[mBEEF] orthorhombic Mn2PtB2 [Cmmm]: E_f = -0.4 eV per atom
[HSE06+D3] triclinic AgInP2Se5S [P1]: lowest Γ-point phonon frequency excluding acoustic modes (imaginary reported as negative) = 13.35 1/cm
[DFT (LDA)] rhombohedral BiInSe3 [R3m], under 3 GPa pressure: lowest Γ-point phonon frequency excluding acoustic modes (imaginary reported as negative) = 54.16 1/cm
[DFT-HSE06] In4AlPAs4 [Imm2], +3% uniaxial strain along [100]: theoretical bandgap = 0.8 eV
[r2SCAN+D4] orthorhombic Ga2Al3P4As [Imm2]: static relative permittivity = 10
[DD-r2SCANH] trigonal BaCd2O3 [P-3m1], keeping the SrCd2O3 lattice: theoretical min. direct gap = 3.126 eV
[r2SCAN-L] L12 PtCu3, +2.4% (001) biaxial strain, out-of-plane dimension fixed: D(E) averaged from about 0.2 eV below to about 0.2 eV above EF = 0.459 states/eV per atom, ⟨vF⟩ = 5.814 10⁵ m/s, strain energy per atom = 14.48 meV atom⁻¹, mean in-plane stress σ∥ (positive = tensile) = 7.230 GPa
[DFT-PBEsol] trigonal LiMgTeI [P3m1] (remark: doubtful): directional harmonic mean hole mass ⟨1/mh*⟩⁻¹ = 0.481 mₑ
[DFT-PBEsol] HgSbAs [R3m]: D(E) averaged from about 0.4 eV below to about 0.4 eV above EF = 0.312 states/eV per atom
[LDA (VWN)] tetragonal Ti3Mn2Fe [P4/mmm], (001)-plane biaxial strain: -1.5%: net magnetic moment μ = 0.0 μB/atom
[DFT-PBEsol] tetragonal Cr2Ir5Au [I4/mmm]: net magnetic moment μ = 0.4 μB/atom
[SCAN] B2 PdCu [Pm-3m], (111)-plane biaxial strain: -1.5%: atomic volume = 13 Å3/atom [measured: unstrained PdCu (Pm-3m): volume 13.34 Å³/atom (diffraction)]
[PET-OMAD-S (machine-learned potential)] orthorhombic Al4N3As [Pmm2]: lowest Γ-point phonon frequency excluding acoustic modes (imaginary reported as negative) = 134.2 1/cm
[DFT-PBEsol] Cs3KRb2Au3I3 [Cm]: B0 = 10 GPa
[DFT-r2SCAN] orthorhombic Nb5Mo [Cmmm]: D(E) averaged from about 0.2 eV below to about 0.2 eV above EF = 1.220 states/eV per atom
[DFT-r2SCAN] LiNbO3-type zinc metatitanate [R3c], (0001)-plane biaxial strain: +1.5%: strain energy per atom = 5.673 meV atom⁻¹, mean in-plane stress σ∥ (positive = tensile) = 5.841 GPa
[PBEsol+DMFT] NiSi2 [Fm-3m]: largest paramagnetic-state d-shell local moment at long times = 0.025 Bohr magnetons, largest instantaneous d-electron local moment = 0.972 Bohr magnetons, quasiparticle mass renormalization = 1.060
[PET-OMat-S (machine-learned potential)] rhombohedral Cd4ZnSeTe4 [R3m]: elastic stiffness c44 = 12.60 GPa, ν (Hill average) = 0.327, longitudinal sound speed in the polycrystalline material = 3.211 km s⁻¹, transverse acoustic velocity vT in polycrystalline form = 1.627 km s⁻¹, Debye temperature from elastic wave velocities = 168.2 K
[DFT-r2SCAN] monoclinic Ba2V3O9 [P21], (001)-plane biaxial strain: -1%: cell length a = 8.231 Å, unit-cell edge length b = 5.838 Å, unit-cell edge length c = 9.383 Å, ρ = 4.612 g/cm^3, nearest-neighbor distance averaged over all atoms = 1.833 Å, minimum distance from Ba to its nearest neighbors = 2.613 Å [measured: Ba2V3O9 (P21): a = 8.117, b = 5.97, c = 9.29 Å (single crystal, single-crystal diffraction, on the paper's own axes)]
[DFT-HSE06] Cd2MgSe2Te [Immm], on the lattice of Pb2MgSe2Te: D(E) averaged from about 0.2 eV below to about 0.2 eV above EF = 0.041 states/eV per atom
[evGW0@r2SCAN] SnSi3 [P-4m2], +1.5% uniaxial strain along [100]: theoretical min. direct gap = 0.871 eV
[PET-OMat-S+D3(BJ) (machine-learned potential)] monoclinic Te4Bi3AsSe2 [Cm]: lowest Γ-point phonon frequency excluding acoustic modes (imaginary reported as negative) = 38.94 1/cm
[LAK] tetragonal platinum monosulfide, sheared by +0.75% between the [001] and [100] axes: strain energy per atom = 0.254 meV atom⁻¹, shear stress component = 0.239 GPa
[DFT-PBEsol] orthorhombic BeZn4Se4Te [Imm2]: electron band mass = 0.12 mₑ